DFT results

We ran PBEsol on Al$_5$GaN$_6$ (#157) (under uniaxial strain of -4.5% in the [0001] direction) and found that its lattice constant a is 5.468 Å, its lattice constant c is 4.799 Å, its density is 3.858 g/cm³, its mean distance to the nearest neighbour is 1.883 Å, its shortest distance from Al to its first shell of neighbours is 1.877 Å and its longest distance from Al to its first shell of neighbours is 1.890 Å.
When In$_3$GaAs$_2$Bi$_2$ (#115) is calculated with PBEsol+D3, the bulk modulus is 48 GPa.
We ran SevenNet-l3i5 (machine-learned potential) on Pd$_2$NiGe$_2$Si (#115) (biaxially strained by -1.2% in the (001) plane) and found that its volume is 15.2 Å³ per atom.
We ran PBEsol+D3(BJ) on B3 AlP (biaxially strained by -1.6% in the (001) plane) and found that its calculated smallest direct gap is 3.418 eV. In the lab, unstrained AlP (cubic, F-43m) shows a smallest direct gap of 3.6 eV (4.2 K, at Γ point).
When GeSn$_3$O$_8$ (#47) is calculated with rigid-ion Morse (force field), the volume is 11.3 Å³ per atom.
We ran PBEsol on Zn$_3$S$_2$Se (#156) (P3m1 chemical order, 33% hetero-pairs) and found that its calculated smallest direct gap is 1.529 eV.
When MgZn$_2$Te$_3$ (#156) (under biaxial strain of +1.6% in the (11$\bar{2}$0) plane, other dimensions fixed) is calculated with r2SCAN, the calculated smallest direct gap is 1.667 eV.
We ran PBE+D3(BJ) on MoVS$_2$Te$_2$ (#156) and found that its volume is 20.4 Å³ per atom.
We ran PBEsol on Zn$_5$S$_3$Te$_2$ (#5) (under uniaxial strain of +2% in the [010] direction) and found that its volume is 22.5 Å³ per atom.
When K$_2$AgFeF$_6$ (#225) is calculated with PBE (remark: not the ground state), the lattice constant a is 8.711 Å, the density is 3.577 g/cm³ and the mean distance to the nearest neighbour is 2.231 Å.
When LiYCu$_4$ (#216) is calculated with MACE-MPA-0 (machine-learned potential), the bulk modulus is 73 GPa.
We ran PBEsol on Pd$_2$GeSi (#11) (under biaxial strain of +2.4% in the (001) plane, other dimensions fixed) and found that its density of states within about 0.2 eV of the Fermi level is 0.255 states/eV per atom, its energy relative to the unstrained cell is 17.16 meV/atom and its mean in-plane stress, positive in tension is 7.196 GPa.
When KYHf2O6 (Fm-3m) is calculated with PBE, the calculated smallest direct gap is 2.596 eV.
When Li$_2$NbSe$_2$ (#115) is calculated with rSCAN, the density of states within about 0.2 eV of the Fermi level is 0.692 states/eV per atom.
When CaPd$_2$As$_2$ (#139) (biaxially strained by -4.5% in the (001) plane) is calculated with rSCAN (remark: doubtful), the energy relative to the unstrained cell is 30.79 meV/atom.
When cubic NbC is calculated with PBE, the formation energy is -0.64 eV per atom. Measurements on it find a formation enthalpy of -33.7 kcal/mol (B1, 298 K).
When monoclinic InSe (#12) is calculated with r2SCAN (remark: doubtful: it includes the strain energy of another functional's geometry), the energy relative to the P-6m2 structure is 39.11 meV/atom.
When pyrite-type TiO2 (Pa-3) is calculated with GFN1-xTB (tight binding), the volume is 8.6 Å³ per atom. Experiment gives TiO2 (P42/mnm) a volume of 10.40 Å³/atom (diffraction).
We ran PBEsol on Sr$_2$HfPbO$_6$ (#123) and found that its volume is 14.4 Å³ per atom.
When CsICl$_2$ (#166) is calculated with HSEsol, the calculated band gap is 3.23 eV.
We ran PBE+D3(BJ) on SnMoS$_4$ (#187) (remark: doubtful: the gap is so narrow that the bands may be crossed or inverted) and found that its calculated band gap is 0.13 eV.
We ran r2SCAN on Ge$_3$N$_4$ (#220) (at 15 GPa) (remark: doubtful) and found that its hole mass (harmonic mean over directions) is 1.436 m_e.
When VMoSeTe3 (P3m1) (on the lattice of WMoSeTe3) is calculated with r2SCAN, the magnetic moment is 0.17 μB per atom.
When Ba$_2$TiSnO$_6$ (#123) is calculated with PW91 (remark: doubtful), the electron effective mass is 0.42 electron masses.